Simulation summary

PBEsol run on V2AlC (space group R3m) finished: elastic constant C13 = 105.7 GPa, elastic constant C33 = 336.9 GPa, elastic constant C44 = 151.3 GPa, Poisson's ratio (Hill average) = 0.196, longitudinal speed of sound in a polycrystal = 8.548 km/s, transverse speed of sound in a polycrystal = 5.256 km/s; vs observed: V2AlC (211 MAX phase, P63/mmc): Poisson's ratio = 0.2; V2AlC (P63/mmc): longitudinal speed of sound = 7.989 km/s (polycrystal, ultrasonic speeds of sound), transverse speed of sound = 4.913 km/s (polycrystal, ultrasonic speeds of sound)
PBEsol run on USn3 (space group Pm-3m), (111) surface, 10.5 Å film (remark: not the ground state; doubtful) finished: mean distance to the nearest neighbour = 3.108 Å, distance between the film's outermost nuclei = 8.209 Å, shortest distance between two atoms = 3.059 Å
r2SCAN+D3(BJ) run on LiH₄PCO₃ (space group P2₁/c, monoclinic) (remark: doubtful: the cell isn't fully relaxed) finished: formation energy = -1.36 eV per atom
PBEsol run on K2NiF4-type Ba₂SnO₄, Ag substitutional on Sn, site fraction 1/5 finished: net spin moment of the cell = 1 μB, largest spin moment on one atom = 0.306 μB
PBEsol run on intermetallic Nb₄W₅ (space group I4/mmm, tetragonal) finished: volume = 16.4 Å³ per atom
PBEsol run on titanium silicide TiSi₂ (space group C2/c, monoclinic), Pd substitutional on Si (12-fold site), site fraction 1/20 finished: substitution energy = 0.27 eV
LDA run on CsTlZn2Sb2 (space group P-3m1) finished: calculated smallest direct gap = 0.341 eV
r²SCAN run on WC-type MoC, Pd substitutional on Mo, site fraction 1/18 finished: density of states within about 0.4 eV of the Fermi level = 0.274 states/eV per atom
PBEsol run on strontium zirconium oxide SrZrO₃ (space group C2/m, monoclinic), neutral Zr interstitial, 40-atom supercell finished: largest shift of a host atom = 0.292 Å
r²SCAN run on CaRuO3 (space group Cmcm), Pt substituting for Ru, 1 in 6 finished: lattice constant a = 3.143 Å, lattice constant b = 9.730 Å, lattice constant c = 7.273 Å, mean distance from the doped site to its 6 nearest neighbours = 2.030 Å, change in volume per atom = 0.545 %
PBEsol+DMFT run on molybdenum germanide MoGe (space group P2₁3, cubic) finished: largest lasting moment of a d shell in the paramagnet = 0.158 μB, largest instantaneous moment of a d shell = 1.772 μB, mass enhancement of the quasiparticles = 1.145
vdW-DF-cx run on Cd₃S₂Te(112̄0) slab (space group P3m1, trigonal), t_film = 8.5 Å finished: ionization energy = 5.60 eV
r²SCAN run on intermetallic CeZn₂Al₂(100) slab (space group I4/mmm, tetragonal), t_film = 6.2 Å (remark: doubtful: the cell isn't fully relaxed) finished: density of states within about 0.2 eV of the Fermi level = 0.676 states/eV per atom, spin polarisation near the Fermi level = 6.82 %, largest spin moment on one atom = 1.164 μB
r²SCAN run on BiSb₃O₂S₄ (space group Cm, monoclinic) finished: density = 5.532 g/cm³, mean distance to the nearest neighbour = 2.344 Å, lattice constant a = 16.01 Å, lattice constant b = 3.806 Å, lattice constant c = 7.303 Å, β of the conventional cell = 97.77 °
MGGAC run on t-HfO₂, Co substitutional on Hf, 25% Co-doped finished: net spin moment of the cell = 5.005 μB, largest spin moment on one atom = 3.347 μB
r²SCAN run on intermetallic Mg₂Rh (space group I4/mmm, tetragonal) finished: density of states within about 0.2 eV of the Fermi level = 0.308 states/eV per atom, mean Fermi velocity = 7.753 10⁵ m/s